DFT results

| Compound | Symmetry | System | Method | Remark | Result | experiment |
|---|---|---|---|---|---|---|
| Ca₃ZnO₄ | No. 65 | -2.4% uniaxial strain along [001] | PBEsol | - | elastic strain energy 3.645 meV/atom; stress along the uniaxial loading direction (positive for tension) -3.996 GPa | - |
| CoPt3 | Pm-3m | - | vdW-DF | - | magnetic moment 0.74 μB per atom | saturation moment per atom 0.7 μB |
| Ni3In | Pm-3m | -2.4% uniaxial strain along [001] | PBEsol | - | average volume per atom 12.4 Å³/atom | - |
| 1T-SnSe₂ | - | +3.38% shear strain between [11-20] and [0001] | rVV10 | doubtful: it relaxed to a cell whose proportions differ from the given one's by over 8%; without LO-TO splitting | maximum zone-center phonon frequency (no LO-TO splitting) 221 cm⁻¹ | - |
| Ca4TeSIBr | P2/m | - | PET-OMat-S (machine-learned potential) | - | average volume per atom 29.7 Å³/atom | - |
| WGe₂ | No. 139 | +0.5% uniaxial strain along [110] | PBEsol | - | calculated band gap E_g 0.00 eV | - |
| InGaS₂ | No. 156 | - | r²SCAN+D3(BJ) | - | lowest ω_opt(Γ) (< 0 if imaginary) 21.24 cm⁻¹ | - |
| Ca₂Ag | No. 139 | - | PET-OMAD-S (machine-learned potential) | without LO-TO splitting | maximum zone-center phonon frequency (no LO-TO splitting) 172 cm⁻¹ | - |